Simulation summary

We ran DFT-r2SCAN on CuSiAsSe in Pmn21 and found that its volume is 20.6 Å³ per atom. When Co3(SeO4)(OH)5 in Cm is calculated with r2SCAN+U, the computed least direct gap is 2.48 eV. We ran DFT-r2SCAN on BaOs4B4 in P42/n and found that its volume is 13.3 Å³ per atom. When CuGeI3 in P3m1 is calculated with r2SCAN+D4, the density is 5.28 g/cm³ and the energy above competing phases is 36 meV/atom. We ran DFT-r2SCAN on TiRe2O6 in C2/m and found that its volume is 10.4 Å³ per atom. We ran DFT-r2SCAN on CsMnSbSe4 in I-4 and found that its energy of formation is -0.72 eV per atom. We ran DFT-HSE06 on CaB2C2 in I4/mcm and found that its energy of formation is -0.35 eV per atom. When Rb2PuCl5 in Pnma is calculated with r2SCAN+rVV10, the shear modulus is 12 GPa and the Young's modulus is 31 GPa. We ran DFT-r2SCAN on NaBeSb in P213 and found that its energy of formation is -0.14 eV per atom. When KCr2F6 in P-1 is calculated with r2SCAN+U, the largest atomic moment is 3.11 μB and the magnetisation is 0.00 T. We ran DFT-PBE on Rb2MnTe2 in Ibam and found that its largest atomic moment is 4.08 μB, its magnetisation is 0.00 T and its lead of parallel spins over the best other order is -169 meV per magnetic atom. We ran r2SCAN+rVV10 on BaPdF4 in Cmc21 and found that its net moment is 0.00 μB per atom. When LiRu2Si in Fm-3m is calculated with PBEsol with the coupling to phonons, the Sommerfeld coefficient γ is 14.35 mJ/(mol K²). When LuZr2Ga3 in Cmcm is calculated with DFT-r2SCAN, the volume is 20.1 Å³ per atom. We ran DFT-r2SCAN on Li7Rh in Fmm2 and found that its volume is 16.1 Å³ per atom. When AsTeCl in P63mc is calculated with r2SCAN+D4, the computed band gap of a free layer is 1.96 eV. In the lab, K2SiF6 (Fm-3m) shows a formation enthalpy of -2956 kJ/mol (298 K). We ran DFT-r2SCAN on cubic K2SiF6 in Fm-3m and found that its energy of formation is -3.42 eV per atom. We ran r2SCAN+U+rVV10 on LiMn2Cl4 in P-3m1 and found that its net moment is 0.00 μB per atom. We ran DFT-PBE on Ta2VB2 in P4/mbm and found that its net moment is 0.00 μB per atom. When KCuF4 in C2/m is calculated with DFT-r2SCAN, the density is 3.46 g/cm³ and the cohesive energy is 3.54 eV/atom. We ran DFT-HSE06 on K2Tl4(CO3)3 in Cm and found that its computed band gap is 4.39 eV. When Na3As (P63/mmc) is measured, the volume is 25.17 Å³/atom (diffraction). We ran DFT-r2SCAN on trisodium arsenide in Fm-3m and found that its volume is 22.1 Å³ per atom. When RbYCl4 in P-1 is calculated with r2SCAN0, the computed band gap is 7.43 eV. We ran DFT-r2SCAN on Cr2V3Se6 in P-31m (remark: the magnetic order is undecided) and found that its net moment is 0.00 μB per atom. When lead zinc tungstate in R3 is calculated with an optimally tuned hybrid (PBE-based, with a spin-orbit correction), the computed excess of the least direct gap over the band gap, by the optimally tuned hybrid is 0.25 eV. Measurements on CaSc2O4 (Pnma) find a density of 3.89 g/cm³. We ran DFT-r2SCAN on calcium scandium oxide in Fd-3m (non-spin-polarized) and found that its density is 3.46 g/cm³ and its cohesive energy is 6.74 eV/atom. We ran DFT-r2SCAN on LiURuO6 in P-31c and found that its net moment is 0.00 μB per atom. We ran r2SCAN+U+rVV10 on Be2MnI6 in C2/m and found that its computed band gap is 2.44 eV. We ran the filling of voids (a learned potential's choice of filling) on Cu2TcO4Cl3 in P21 (element: Li) and found that its Li atoms taken up per formula unit is 1. We ran DFT-r2SCAN on Lu2Mn3FeB4 in P42/mcm and found that its largest atomic moment is 2.64 μB, its magnetisation is 0.00 T, its size of the spin polarisation at Fermi level is 0.0 % and its lead of parallel spins over the best other order is -55 meV per magnetic atom. We ran r2SCAN+U on Ac2NiCoO6 in P4/mmm and found that its density is 9.25 g/cm³, its energy above competing phases is 6 meV/atom and its states at Fermi level is 0.09 per eV per atom. We ran r2SCAN+rVV10 on BaAg4Te3 in Cmcm and found that its density is 7.14 g/cm³ and its cohesive energy is 3.38 eV/atom.